Simulation summary

tetragonal Be12V (I4/mmm) | LDA | calculated electronic band gap: 0.00 eV [experiment: band gap 0 eV (a metal, no gap)]
ScAlO3 (R32) | PBEsol | ρ: 3.965 g cm⁻³ | average nearest-neighbor distance: 1.956 angstrom | a-axis length: 5.064 angstrom | lattice parameter c: 13.57 angstrom | shortest interatomic distance involving Al: 1.911 angstrom [experiment: ScAlO3 (perovskite, Pnma): density 4.28 g/cm³]
trigonal PbBVO5 (P31) | r²SCAN | max. atomic spin moment ms: 0.000 μ_B
monoclinic CSi11 (C2) | r²SCAN | cell volume per atom: 18.1 Å³/atom
orthorhombic perovskite KNbO3, +0.75% shear strain between [100] and [010] | PBEsol | min. K–1NN distance: 2.738 angstrom
Ni3Fe2GeO8 (P63mc) | r²SCAN | max. atomic spin moment ms: 3.950 μ_B
orthorhombic Ni2CuSn (Ama2) | MACE-MPA-0 (machine-learned potential) | cell volume per atom: 13.4 Å³/atom [experiment: Ni2CuSn (Fm-3m): volume 13.05 Å³/atom (diffraction)]
trigonal InBN2 (P3m1) | LDA | calculated electronic band gap: 0.42 eV
cubic Hf3NbO8 (Pm-3m) | MACE-MPA-0 (machine-learned potential) | isotropic aggregate VP: 6.454 km/s | transverse wave speed cT in a polycrystalline solid: 3.286 km/s | Debye temperature from elastic wave velocities: 495.5 K
tetragonal RuCo2PdSi8 (P4/mmm) | MACE-MPA-0 (machine-learned potential) (remark: without LO-TO splitting) | top zone-centre optical mode: 361 cm^-1
tetragonal InLiSe (P4/mmm) | PBE (remark: without LO-TO splitting) | top zone-centre optical mode: 273 cm^-1
NiSi (F-43m) | PBE | cell volume per atom: 17.1 Å³/atom [experiment: NiSi (Pnma): volume 12.10 Å³/atom (diffraction)]
monoclinic Ru2CoNiSi8 (Cm), -3% uniaxial strain along [001] | r²SCAN | density of states within about 0.4 eV of the Fermi energy: 0.272 states/eV per atom | strain energy per atom: 7.638 meV/atom | σ (uniaxial, tension positive): -5.884 GPa
monoclinic Bi3VTaO9 (P21) | r²SCAN | calculated band gap on the k-point mesh, which may exceed the true gap (0 if below 0.1 eV): 0.77 eV
tetragonal RuCuAg (I4mm) | WC | density of states within about 0.2 eV of the Fermi energy: 0.936 states/eV per atom | average band velocity magnitude at EF: 3.657 10⁵ m/s
tetragonal HfZrTi2O8 (I-4m2) | LDA (remark: doubtful: it includes the strain energy of another functional's geometry) | enthalpy of formation: -3.54 eV/atom
monoclinic Ir2PtNiAl4 (Pm) | PBEsol | density of states within about 0.2 eV of the Fermi energy: 0.453 states/eV per atom
Se (P3121), +1.5% biaxial strain in the (0001) plane | r2SCAN+D3(BJ) | strain energy per atom: -0.090 meV/atom | average in-plane normal stress (+ tensile, − compressive): 0.306 GPa
monoclinic TiNiGeSi (Pm), +3% uniaxial strain along [100], other dimensions held | PBEsol | average nearest-neighbor distance: 2.443 angstrom | min. Si–1NN distance: 2.360 angstrom | maximum first-shell Si–neighbour separation r_max: 2.892 angstrom
hexagonal AgAuGa2O4 (P-6m2) | PBEsol | enthalpy of formation: -1.26 eV/atom
Ba2EuGa2Al3 (P63/mmc) | PBE+U | net magnetization: 0.00 Bohr magnetons per atom
monoclinic Sn3S5Se (Cm), +2.25% shear strain between [100] and [010] | HSE06@PBE (remark: doubtful: the k-points may have missed a band edge, or a crossing of bands) | calculated electronic band gap: 1.72 eV
monoclinic ZrI4 (C2/c), -2.25% biaxial strain in the (001) plane, other dimensions held | PBE+D3(BJ) | strain energy per atom: 3.672 meV/atom | average in-plane normal stress (+ tensile, − compressive): -0.718 GPa
tetragonal CaSrZr2O6 (P4/mmm) | SevenNet-l3i5 (machine-learned potential) (remark: without LO-TO splitting) | top zone-centre optical mode: 818 cm^-1
Ge2Au2Te5 (P3m1), P3m1 order with 14% unlike pairs | PBE | density of states within about 0.4 eV of the Fermi energy: 0.415 states/eV per atom
NbAlMo (P3m1) | MACE-MPA-0 (machine-learned potential) | Voigt–Reuss–Hill shear modulus: 55.42 GPa | VRH-averaged elastic modulus E: 151.6 GPa | c11: 301.1 GPa | c12: 154.3 GPa | c13: 137.5 GPa | c33: 258.9 GPa
Fe3Pd5 (Pm) | MACE-MPA-0 (machine-learned potential) (remark: without LO-TO splitting) | top zone-centre optical mode: 245 cm^-1
orthorhombic Pb3HfTi2O9 (Pmm2) | SCAN (remark: doubtful) | electron band mass: 1.22 m_0
omeiite (OsAs2) (Pnnm) | WC | cell volume per atom: 17.2 Å³/atom [experiment: volume 16.66 Å³/atom (298 K, diffraction)]
hexagonal ZrSeTe (P63mc) | LDA | cell volume per atom: 26.3 Å³/atom
K2TaBiO6 (Amm2) | r2SCAN+D3(BJ)-ATM | calculated electronic band gap: 0.00 eV
rhombohedral Sb2Se2Te (R3m), +2% biaxial strain in the (0001) plane | PBE+D3(BJ) | εzz (z normal to the (0001) plane): -2.146 %